Simulation summary

Calculations on ZnHfS3 [R-3c] with PBEsol+U yield a mean electron effective mass of 0.39 electron masses.
With vdW-DF-cx, we obtain for Ba2CaSb2 [P-3m1] a formation energy of -1.0 eV per atom.
With PBEsol+DMFT, we obtain for Ta2NbWRu2 [Cmmm] a largest lasting moment of a d shell in the paramagnet of 0.118 μB, a largest instantaneous moment of a d shell of 1.711 μB and a mass enhancement of the quasiparticles of 1.107.
Calculations on Tl2InH3F6 [C2/m] with PBEsol yield a mean distance from Tl to its 6 nearest neighbours of 2.788 Å and a mean distance from In to its 6 nearest neighbours of 2.739 Å.
With TASK, we obtain for ordered MgSe0.5Te0.5 [R-3m] a hole mass (harmonic mean over directions) of 0.382 m_e.
Calculations on Ag2SbAlTe4 [I-4] with r2SCAN+D3(BJ)-ATM (remark: doubtful: it includes the strain energy of another functional's geometry) yield a formation energy of -0.1 eV per atom.
Calculations on A15 Nb3In (+0.5% equibiaxial strain in (110)) with PET-OMAD-S (machine-learned potential) yield a volume of 18 Å³ per atom. In experiments on unstrained Nb3In (Pm-3n), the volume is 18.64 Å³/atom (diffraction).
With r2SCAN, we obtain for ZrAl3-type Pd3In (-1% axial strain in the [001] direction) (remark: without LO-TO splitting) a highest zone-center phonon frequency of 202 cm⁻¹.
With SCAN, we obtain for Y6InBiO2 [Fm-3m] (+0.5% axial strain in the [110] direction) a density of states within about 0.2 eV of the Fermi level of 0.897 states/eV per atom.
Calculations on RbCl2F [P4/mmm] with BEEF-vdW yield a bulk modulus of 17 GPa.
Calculations on ordered Sr0.75Ca0.25O [Pm-3m] with PBEsol yield a volume of 16 Å³ per atom.
Calculations on Cs2POF5 [I4mm] with PBEsol yield an elastic constant C33 of 28.04 GPa, an elastic constant C44 of 7.09 GPa, a Poisson's ratio (Hill average) of 0.340, a longitudinal speed of sound in a polycrystal of 2.669 km/s, a transverse speed of sound in a polycrystal of 1.313 km/s and an elastic Debye temperature of 163.6 K.
With r2SCAN, we obtain for YLuV2O8 [I-4] a lowest optical phonon at the zone centre (negative if imaginary) of 128.5 cm⁻¹.
With LDA, we obtain for Na3AgF3Br [Pm-3m] (remark: doubtful: it includes the strain energy of another functional's geometry) a formation energy of -1.9 eV per atom.
Calculations on SrSiAs2 [I-42d] with PBEsol yield a lowest optical phonon at the zone centre (negative if imaginary) of 68.25 cm⁻¹.
With PET-MAD-S 1.6 (machine-learned potential), we obtain for Hf2ZrRuN4 [P-6m2] (remark: without LO-TO splitting) a highest zone-center phonon frequency of 643 cm⁻¹.
With r2SCAN, we obtain for Na2MgZrSe4 [P2/m] (+0.5% equibiaxial strain in (010)) a volume of 23 Å³ per atom.
Calculations on KCu2NbS4 [Ama2] with HSE06 yield a volume of 25 Å³ per atom.
With r2SCAN, we obtain for 2H-YCuO2 [P63/mmc] (-1.6% equibiaxial strain in (10-10)) a volume of 15 Å³ per atom.
Calculations on TaAgGa2 [P4/mmm] with r2SCAN yield a density of states within about 0.2 eV of the Fermi level of 0.251 states/eV per atom.
Calculations on Nb3Ru4Cu [I4/mmm] (-3.6% equibiaxial strain in (001)) with HSE06 yield a volume of 14 Å³ per atom.
With HSE06, we obtain for RuRh3 [P63/mmc] a computed band gap of 0.0 eV.
Calculations on BaAlGaSe4 [Ama2] with PBEsol yield a longitudinal speed of sound in a polycrystal of 3.372 km/s, a transverse speed of sound in a polycrystal of 1.909 km/s and an elastic Debye temperature of 208.1 K.
Calculations on YGa2Ge2 [P-3m1] with LDA (remark: doubtful: it includes the strain energy of another functional's geometry) yield a formation energy of -0.4 eV per atom.
Calculations on Ti4O5 [I4/m] with PBEsol yield a volume of 10 Å³ per atom.
Calculations on PdPt3Ag [C2/c] with EAM (force field) yield a volume of 15 Å³ per atom.
Calculations on Cs4AgI3 [Cmmm] with rSCAN yield a volume of 59 Å³ per atom.
Calculations on W2SnS3Se3 [Cm] (+0.8% equibiaxial strain in (001)) with HSE06+D3(BJ) yield a computed band gap of 0.9 eV.
Calculations on ordered Mg0.5Zn0.5InF3 [Fm-3m] with LDA yield a formation energy of -2.5 eV per atom.
With SCAN, we obtain for LiTiPdGa [F-43m] a volume of 14 Å³ per atom.
With AM05, we obtain for BaGa4Si3 [P4/mmm] a volume of 20 Å³ per atom.
With WC, we obtain for Ti2CS [R3m] a mean Fermi velocity of 3.232 10⁵ m/s.